Simulation summary

When Y2TaNbO8 [No. 5] is calculated with r²SCAN, the heat of formation is -3.56 eV/atom.
When LiCa2NSe [No. 123] is calculated with r2SCAN+D3(BJ)-ATM, the V/N is 18.2 A^3/atom.
We ran RPA@r2SCAN on B2 FeSi and found that its heat of formation is -0.31 eV/atom. Measurements on FeSi (P213) find a formation enthalpy of -19 kcal/mol (298 K).
When Si3Ge2Sn [No. 119] (uniaxial [001] strain of -2.4%) is calculated with r²SCAN, the energy difference ΔE with respect to the unstrained lattice is 4.374 meV per atom and the applied uniaxial stress (σ > 0 for tension) is -2.422 GPa.
We ran HSE06 on WMoSi2C4 [P3m1] (+1% uniaxial strain along [0001]) and found that its electronic DOS in a window of about ±0.2 eV centered on the Fermi energy is 0.260 states/eV per atom, its energy difference ΔE with respect to the unstrained lattice is 1.613 meV per atom and its applied uniaxial stress (σ > 0 for tension) is 4.712 GPa.
When MgMoO4 [No. 141] is calculated with rVV10 (remark: without LO-TO splitting), the top zone-centre optical mode is 921 1/cm.
When NaScTe2 [No. 166] is calculated with DD-r2SCANH, the calculated VBM–CBM gap is 1.57 eV. When NaScTe2 (R-3m) is measured, the band gap is 1.2 eV (powder, optical absorption).
We ran GGA-PBEsol on LaIrGe [No. 194] and found that its bulk modulus is 113 GPa.
We ran HSE06 on ZrCdAg2 [I-4m2] and found that its calculated VBM–CBM gap is 0.00 eV.
We ran PET-MAD-S 1.6 (machine-learned potential) on NaZnAs [No. 187] and found that its V/N is 22.5 A^3/atom.
We ran PBEsol+D3(BJ) on ordered Sn0.25Si0.75O2 [No. 10] and found that its calculated VBM–CBM gap is 3.15 eV.
We ran r2SCAN+D4 on NaCd2InSe2S2 [No. 42] and found that its average high-frequency dielectric constant is 5.238 and its static refractive index n(0) averaged over directions is 2.289.
We ran HSE06 on In2Al5P3As4 [R3m] (-3% uniaxial strain along [0001]) and found that its calculated VBM–CBM gap is 1.87 eV.
We ran SevenNet-0 (machine-learned potential) on Mg2Zn3Se4Te [No. 160] and found that its heat of formation is -0.83 eV/atom.
When SrGaAlSe4 [No. 125] is calculated with HSE06 (remark: without LO-TO splitting), the top zone-centre optical mode is 408 1/cm.
When BaSr2O3 [P-3m1] is calculated with GGA-PBEsol, the heat of formation is -2.72 eV/atom.
We ran LAK on gray tin (Sn) (-0.5% (110) biaxial strain) and found that its calculated VBM–CBM gap is 0.00 eV. Experimentally, unstrained Sn (α, Fd-3m) has a band gap of 0.0 eV (0 K).
We ran r²SCAN on V3MoSi2 [Fmm2] and found that its electronic DOS in a window of about ±0.2 eV centered on the Fermi energy is 0.978 states/eV per atom, its directionally averaged bare plasma frequency is 3.641 eV and its directionally averaged resistivity–mean free path product is 10.38 10⁻¹⁶ Ω m².
When Ta2Ti2GeSi [No. 99] is calculated with r2SCAN-L, the V/N is 15.9 A^3/atom.
We ran GGA-PBEsol on CuMgPtSb [No. 216] and found that its V/N is 16.7 A^3/atom.
When Li4NCl [No. 166] (-1% (0001) biaxial strain) is calculated with PBE0@PBE, the calculated E_g^dir is 3.843 eV.
When Sc2Te3 [No. 11] is calculated with SCAN+rVV10, the heat of formation is -1.35 eV/atom.
When Hf3Ir2Cu [No. 123] is calculated with optB86b-vdW, the V/N is 17.1 A^3/atom.
When Cd2MnS3 [No. 186] ((11-20) plane strained biaxially by +3%, remaining dimensions unchanged) is calculated with PBE0 (remark: not the ground state), the calculated VBM–CBM gap is 2.48 eV.